Simulation summary

compound & symmetry & case & theory & remark & result & experiment \\
\hline
MnNi6Hg & P-6m2 & - & PBEsol & - & DOS within ~0.2 eV of E_F 1.118 states/eV per atom; near-E_F spin polarization -47.60 %; largest local magnetic moment (spin contribution) 3.319 Bohr magnetons & - \\
AgCu5P & P4/mmm & - & r2SCAN & - & reflectivity R(λ = 589 nm) 59.62 %; refractive index at 589 nm 2.204; extinction coefficient κ (λ = 589 nm) 3.401; refractive index at 193 nm 1.247; extinction coefficient κ (λ = 193 nm) 1.588 & - \\
Ba3Sc2Cr2As2O5 & I4/mmm & -3% biaxial strain in the (100) plane & PBEsol & - & DOS within ~0.4 eV of E_F 0.280 states/eV per atom; largest local magnetic moment (spin contribution) 2.568 Bohr magnetons; ΔE vs. the undeformed cell 14.10 meV/atom; mean biaxial stress (tension positive) -4.511 GPa & - \\
C18H10Cl2O2Se2 & P-1 & - & rVV10 & - & formation energy -0.16 eV/atom & - \\
TaRuCoGa & P-43m & - & HSE06 & - & calculated bandgap energy 0.00 eV & - \\
wurtzite InP & P63mc & +2.25% shear strain between [0001] and [1-100] & Vashishta (force field) & - & ΔE vs. the undeformed cell 1.170 meV/atom; tangential stress 0.616 GPa & - \\
BeAg2GeS4 & I-4 & - & MS2 & doubtful & orientationally averaged effective hole mass (harmonic average) 0.798 m₀ & - \\
C2H6O6 & P21/c & - & r²SCAN+D3(BJ)-ATM & doubtful & orientationally averaged effective hole mass (harmonic average) 1.720 m₀ & - \\
La4AsSe3 & R-3m & - & OFR2 & doubtful: the k-mesh, or the interpolation on it, may be too coarse & DOS within ~0.2 eV of E_F 0.494 states/eV per atom & - \\
C10F8 & P21/c & at 1.5 GPa & r²SCAN+D3(BJ) & - & volume per atom 10.9 Å³/atom & C10F8 (P21/c) at ambient pressure: volume 11.76 Å³/atom (100 K, diffraction) \\
FePtSe & P-3m1 & on the lattice of FeNiSe & PBEsol+DMFT & - & calculated bandgap energy 0.00 eV & - \\
CrRu2Ir6 & C2/m & - & r²SCAN+rVV10 & - & DOS within ~0.2 eV of E_F 0.861 states/eV per atom & - \\